DFT results

1. CsRbCd2Bi2 in P4mm: r2SCAN+SOC computed band gap 0.00 eV
2. VB<sub>3</sub> in R-3m, #166: HSE06 computed band gap 0.00 eV
3. Ti3TaGe2 in P-3m1: WC computed band gap 0.00 eV
4. Sc<sub>2</sub>Pd<sub>2</sub>CuAu in Amm2, #38, at the lattice parameters of Sc<sub>2</sub>Pd<sub>2</sub>AgAu: PBEsol computed band gap 0.00 eV
5. Mg<sub>3</sub>CdTe<sub>4</sub> in P-43m, #215: DD-r2SCANH computed band gap 3.19 eV [experiment: Mg3CdTe4 (alloy, F-43m): band gap 2.8 eV (film)]
6. Ba2IrZnO6 in Fm-3m, +1% biaxial strain in the (001) plane: vdW-DF-cx (remark: not the ground state) computed band gap 0.00 eV
7. Al<sub>3</sub>Co<sub>4</sub>Si<sub>4</sub> in I-43m, #217, at the lattice parameters of Mg<sub>3</sub>Co<sub>4</sub>Si<sub>4</sub>: MS-B86bl computed band gap 0.00 eV
8. SrSbAsO<sub>6</sub> in P312, #149: HISS computed band gap 6.07 eV
9. hcp Rh, under an applied pressure of 12 GPa: HSE06 computed band gap 0.00 eV [experiment: Rh (Fm-3m) at ambient pressure: band gap 0 eV (a metal, no gap)]
10. PdNi<sub>2</sub>Ge<sub>4</sub> in R-3m, #166, (0001) in-plane biaxial strain of +4.5%: HSE06 computed band gap 0.00 eV
11. Na<sub>2</sub>CdSnSe<sub>4</sub> in I-4, #82, at the lattice parameters of Na<sub>2</sub>CdSnS<sub>4</sub>: LDA computed band gap 1.38 eV
12. Zr<sub>2</sub>SSe<sub>3</sub> in P1, #1: HSEsol+SOC computed band gap 0.89 eV